First-principles data

According to DFT-HSE06, monoclinic Cs2Cu2ZrTe4 (space group P2, monoclinic) (C222 ordering, 50% unlike pairs) has a calculated bandgap energy of 1.59 eV. At the HISS level, triclinic Ba2MnNiAs2N (space group P1, triclinic) (parallel spins) shows a calculated bandgap energy of 0.00 eV. According to OFR2, rhombohedral Ta7Rh6 (space group R-3m, rhombohedral) has a calculated bandgap energy of 0.00 eV. Experimentally, BaAg2GeSe4 (I222) has a band gap of 1.57 eV (298 K, diffuse reflectance). At the DFT-r2SCAN level, tetragonal BaAg2GeSe4 (space group I-42m, tetragonal) shows a calculated bandgap energy of 0.36 eV.